1. Cl8 Ti1 Zr1 in #3, in the HfZrCl₈ lattice: PBE+D3(BJ) (remark: without LO-TO splitting) top zone-centre optical mode 437 cm⁻¹
2. wurtzite ZnO, external pressure of 4 GPa: DFT (PBEsol) (remark: without LO-TO splitting) top zone-centre optical mode 551 cm⁻¹; vs lab value: ZnO (P63mc) at ambient pressure: highest zone-centre phonon 551.7 cm⁻¹ (single crystal, 10 K, inelastic neutron scattering)
3. Ge1 Ru4 Si3 in #146: optB88-vdW (remark: without LO-TO splitting) top zone-centre optical mode 422 cm⁻¹
4. RuCoNi3Al5 in Amm2: PET-OMat-S (machine-learned potential) (remark: without LO-TO splitting) top zone-centre optical mode 395 cm⁻¹
5. As2 Bi2 Na1 Sc1 in #25: PET-OMat-S (machine-learned potential) (remark: without LO-TO splitting) top zone-centre optical mode 195 cm⁻¹
6. Na3LiGe4 in Pnma: PET-OMat-S+D3(BJ) (machine-learned potential) (remark: without LO-TO splitting) top zone-centre optical mode 488 cm⁻¹
7. BiSbTe2 in P3m1, -1.2% biaxial strain in the (0001) plane: PBE+D3(BJ) (remark: without LO-TO splitting) top zone-centre optical mode 163 cm⁻¹
8. Mo1 Se2, two-dimensional crystal: vdW-DF2 (remark: without LO-TO splitting) top zone-centre optical mode 309 cm⁻¹